We ran r²SCAN+U on Ba2Ni(PO4)2 [P2_1/c] and found that its formation energy is -2.8 eV/atom. We ran r²SCAN+rVV10 on SbSeI [Pnma] and found that its mean atomic volume is 32 Å³/atom. In experiments on SbSeI (Pnma), the volume is 31.15 Å³/atom (diffraction). We ran r²SCAN+SOC on AgCdAlTe3 [Cm] (remark: The undoped crystal's own electrons and holes change the coefficient by 10 μV/K or more up to 10¹⁸ per cm³ at 900 K, and the second set's often at heavier doping and lower temperature too. Those values hang on the gap, and on giving electrons and holes the same relaxation time. r2SCAN usually makes a gap too narrow. HSE06 gives these bands a gap of 1.22 eV) and found that its number density of carriers of each sign without doping at 600 K is 3.5e+15 per cm³ and its number density of carriers of each sign without doping at 900 K is 1.4e+17 per cm³. We ran r²SCAN on ordered Ba0.75Ca0.25F2 [I4/mmm] (remark: without LO-TO splitting) and found that its highest phonon wavenumber at q = 0 (without LO–TO splitting) is 337 cm^-1. When B-V2O5 [C2/c] is calculated with r²SCAN, the heat capacity per unit mass at constant volume and 298 K is 0.678 kJ/(kg K). We ran r²SCAN+SOC on hole transport in Hf2O(PO4)2 [Cmce] and found that its Seebeck coefficient at 600 K and a carrier concentration of 1e+18 cm⁻³ is 756 μV K⁻¹, its Seebeck coefficient at 600 K and a carrier concentration of 1e+19 cm⁻³ is 558 μV K⁻¹, its Seebeck coefficient at 600 K and a carrier concentration of 1e+20 cm⁻³ is 360 μV K⁻¹ and its Seebeck coefficient at 600 K and a carrier concentration of 1e+21 cm⁻³ is 170 μV K⁻¹. When n-type conduction in LaBiO3 [R3c] is calculated with r²SCAN+SOC, the Seebeck coefficient at 300 K and a carrier concentration of 1e+18 cm⁻³ is -676 μV K⁻¹, the Seebeck coefficient at 300 K and a carrier concentration of 1e+19 cm⁻³ is -478 μV K⁻¹, the Seebeck coefficient at 300 K and a carrier concentration of 1e+20 cm⁻³ is -283 μV K⁻¹ and the Seebeck coefficient at 300 K and a carrier concentration of 1e+21 cm⁻³ is -102 μV K⁻¹. We ran r²SCAN+U on Ca2Co2B2P4O16(OH)2·4H2O [P-1] and found that its mean atomic volume is 10 Å³/atom.